First-principles data

Compound	Symmetry	System	Theory	Calculated band gap [eV]	measured
1T-HfSe2	P-3m1	sheet, 3 layers	rev-vdW-DF2	0.37	bulk HfSe2 (P-3m1): band gap = 1.1 eV
trigonal PdNi2	No. 164	(10-10) surface plane, t_film = 4.6 Å	PBE	0.00	-